Calculated properties

VTaO5 (Cmcm) by r2SCAN+rVV10 => mean atomic volume 11.9 Å³ per atom; vs experiment: VTaO5 (Pnma): volume 16.19 Å³/atom (diffraction)